Calculated properties

nickel dioxide, 2D form, strained +1.5% along both in-plane axes; PW91 (remark: without LO-TO splitting); highest-frequency Γ mode without LO–TO splitting 625 1/cm
ordered In0.5Ga0.5P0.5As0.5 (space group P-4m2), (110) biaxial strain, ε = -1.2%; GFN1-xTB (tight binding) (remark: without LO-TO splitting); highest-frequency Γ mode without LO–TO splitting 363 1/cm
mercury(II) oxide (space group P3_221), (0001) biaxial strain, ε = -1.5%; DFT-LDA (remark: without LO-TO splitting); highest-frequency Γ mode without LO–TO splitting 565 1/cm
platinum(IV) sulfide (space group P-3m1), +1% strain applied along the [1-100] axis; MACE-MPA-0+D3(BJ) (machine-learned potential) (remark: doubtful: it relaxed to a cell whose proportions differ from the given one's by over 8%; without LO-TO splitting); highest-frequency Γ mode without LO–TO splitting 323 1/cm; vs measured: PtS2 (P-3m1): highest zone-centre phonon 343 cm⁻¹ (film, Raman)